Compound & Space group & System & Method & Remark & Result & measured \\
\hline
GaAl2Sb3 & P3m1, #156 & under biaxial strain of +1.6% in the (10-10) plane & GW (G₀W₀@PBE) & - & calculated bandgap energy 0.9 eV & - \\
zinc-blende AlP & F-43m & on the lattice of GaP & PBE & - & ν_H 0.253; polycrystalline longitudinal sound velocity 7.893 km s⁻¹; transverse wave speed c_T in a polycrystalline solid 4.539 km s⁻¹; Θ_D (elastic) 544.4 K & unstrained AlP (F-43m): Debye temperature = 687 K (300 K) \\
VNbSe4 & Pmma, #51 & - & BLYP & - & density of states N(E) averaged over approximately E_F ± 0.4 eV 0.558 states/eV per atom; spin polarization ratio near the Fermi energy 53.19 %; max. atomic spin moment m_s 1.448 Bohr magnetons & - \\
ZnSiN2 & R3m, #160 & under biaxial strain of +0.8% in the (0001) plane & PET-MAD-S 1.6+D3(BJ) (machine-learned potential) & - & energy relative to the unstrained structure 1.655 meV/atom; ⟨σ_∥⟩ (tension positive) 3.272 GPa & - \\
Au4Cu & R-3m, #166 & at the lattice parameters of Au4Ag & RPBE & - & density of states N(E) averaged over approximately E_F ± 0.2 eV 0.302 states/eV per atom & - \\
SiGe & P3m1, #156 & - & PET-MAD-S 1.6 (machine-learned potential) & - & E_f 0.0 eV/atom & - \\
demicheleite-(I) (BiSI) & - & +1.5% uniaxial strain parallel to [010] & PBE+D3(BJ) & - & cell volume per atom 30 Å^3/atom & unstrained BiSI (Pnma): volume = 29.62 Å³/atom (diffraction) \\
MnSSe & P2/m, #10 & - & rev-vdW-DF2 & - & cell volume per atom 18 Å^3/atom & - \\
rock-salt KCl & Fm-3m & -1.2% biaxial strain in the (001) plane & PBE & - & energy relative to the unstrained structure 1.490 meV/atom; ⟨σ_∥⟩ (tension positive) -0.535 GPa & - \\
Ga3Al2Sb5 & R3m, #160 & +3% uniaxial strain parallel to [11-20] & PBE & - & energy relative to the unstrained structure 5.838 meV/atom; tension-positive uniaxial stress 2.073 GPa & - \\
wurtzite AlSb & P63mc & - & r2SCAN & - & lowest ω_opt(Γ) (< 0 if imaginary) 50.48 cm-1 & - \\
HfSi3CGe3 & Pmm2 & -1% biaxial strain in the (100) plane & PBEsol & - & longest Hf bond length in the first coordination shell 2.171 Å; ε_zz (z normal to the (100) plane) 0.743 % & - \\
CdHgSSe & R3m, #160 & - & revPBE+D3(BJ) & without LO-TO splitting & highest optical phonon frequency at Γ 263 cm-1 & - \\
Zr2N2ClBr & - & ultrathin sheet & PBE & doubtful & E_vac − E_VBM 6.3 eV & - \\
ZnGeSi2N4 & I-4, #82 & - & PBEsol & - & E_f -0.5 eV/atom & - \\
CdCu2ZnO4 & Pmm2, #25 & - & MACE-MPA-0 (machine-learned potential) & - & lowest ω_opt(Γ) (< 0 if imaginary) -148.5 cm-1 & - \\
YLuTa2O8 & P2 & +3% biaxial strain in the (001) plane, other dimensions held & PBEsol & - & mean nearest-neighbour (NN) spacing 1.989 Å; shortest O nearest-neighbour distance 1.892 Å; longest O bond length in the first coordination shell 2.023 Å & - \\
ZrSeTe & R3m, #160 & - & LDA & - & average Fermi velocity 2.267 10⁵ m/s & - \\
WSTe & P-3m1, #164 & - & PBE+D3(BJ) & - & lattice constant a 3.321 Å; c 12.98 Å; density 9.201 g cm⁻³; mean nearest-neighbour (NN) spacing 2.523 Å; shortest W nearest-neighbour distance 2.427 Å; longest W bond length in the first coordination shell 2.714 Å & - \\
Zn2PbSn & Pm, #6 & under biaxial strain of +2% in the (001) plane & MACE-MPA-0 (machine-learned potential) & doubtful & cell volume per atom 23 Å^3/atom & - \\
HfVB2 & Pmn21, #31 & - & r2SCAN & - & E_f -0.8 eV/atom & - \\
WZrS4 & P-6m2 & -1.5% biaxial strain in the (0001) plane & LDA & doubtful: the k-mesh, or the interpolation on it, may be too coarse & density of states N(E) averaged over approximately E_F ± 0.2 eV 0.161 states/eV per atom & - \\
NaAgO & I4/mmm, #139 & -1% uniaxial strain parallel to [001] & PET-MAD-S 1.6 (machine-learned potential) & - & energy relative to the unstrained structure 0.437 meV/atom; tension-positive uniaxial stress -0.838 GPa & - \\
TaNbN2 & Pm & - & PET-OMat-S (machine-learned potential) & - & modulus of rigidity (Hill average) 168.6 GPa; Young's modulus (Voigt–Reuss–Hill average) 424.2 GPa; ν_H 0.258; polycrystalline longitudinal sound velocity 6.943 km s⁻¹; transverse wave speed c_T in a polycrystalline solid 3.965 km s⁻¹; Θ_D (elastic) 578.0 K & - \\
EuZn2PAs & P3m1, #156 & - & r2SCAN & - & density of states N(E) averaged over approximately E_F ± 0.2 eV 0.472 states/eV per atom; spin polarization ratio near the Fermi energy 97.51 %; max. atomic spin moment m_s 6.511 Bohr magnetons & - \\
Ca2VNbO6 & P4/mmm, #123 & - & CHGNet 0.3.0 (machine-learned potential) & without LO-TO splitting & highest optical phonon frequency at Γ 589 cm-1 & - \\
ZrHf3Si4 & Pm & -2.4% biaxial strain in the (001) plane & PBE & - & longest Zr bond length in the first coordination shell 2.923 Å; ε_zz (z normal to the (001) plane) 2.128 % & - \\
cotunnite-type SrH2 & Pnma & -3.6% biaxial strain in the (001) plane, other dimensions held & PBE & without LO-TO splitting & highest optical phonon frequency at Γ 1102 cm-1 & - \\
NbWCO & P3m1, #156 & - & r2SCAN & - & density of states N(E) averaged over approximately E_F ± 0.2 eV 0.811 states/eV per atom; average Fermi velocity 2.029 10⁵ m/s & - \\
CdCl2 & R-3m, #166 & - & PBE+D2 & doubtful: it includes the strain energy of another functional's geometry & E_f -1.1 eV/atom & formation enthalpy = -391.5 kJ/mol (298 K) \\
MoTe2 & - & ultrathin sheet, in-plane strain: +3%, biaxial & PBE & - & energy relative to the unstrained structure 19.66 meV/atom; average in-plane stress (tensile positive) 2.722 N/m & - \\
MgZn7O8 & Cm, #8 & +3% uniaxial strain parallel to [100] & PBEsol & - & cell volume per atom 12 Å^3/atom & - \\